Computed values

formula & symmetry & case & functional & remark & result & expt. \\
\hline
Ga2Pt2ScIn & P-3m1 & - & PET-MAD-S 1.6 (machine-learned potential) & - & bulk modulus 112 GPa & - \\
W2Si3C5 & Imm2 & +3% uniaxial strain along [010], other dimensions held & DFT (PBEsol) & - & density of states within about 0.2 eV of the Fermi level 0.398 states/eV per atom; energy relative to the unstrained cell 10.50 meV/atom; uniaxial stress, positive in tension 10.20 GPa & - \\
alpha-quartz SiO2 & - & - & GW (G0W0@PBEsol) & - & computed smallest direct gap 9.180 eV & SiO2 (P42/mnm): optical gap = 8.75 eV (single crystal, 290 K, optical absorption threshold) \\
InSr & P63/mmc & - & r2SCAN meta-GGA & doubtful & density of states within about 0.2 eV of the Fermi level 0.521 states/eV per atom & - \\
ordered WSe1.25Te0.75 & P3m1 & (0001) biaxial strain, ε_∥ = +2%, ε_⊥ = 0 & r2SCAN+D3(BJ) & - & mean distance to the nearest neighbour 2.598 Å; shortest distance from W to its first shell of neighbours 2.554 Å; longest distance from W to its first shell of neighbours 2.717 Å & - \\
OsCsF6 & R-3m & +0.5% axial strain in the [1-100] direction & DFT (PBEsol) & doubtful & electron effective mass 4.94 m_e & - \\
CeRu2Sb2 & I4/mmm & - & HSE06 hybrid DFT & - & magnetic moment 0.19 μB/atom & - \\
PtCr3 & Pm-3m & - & DFT-LDA & - & formation energy 0.03 eV/atom & - \\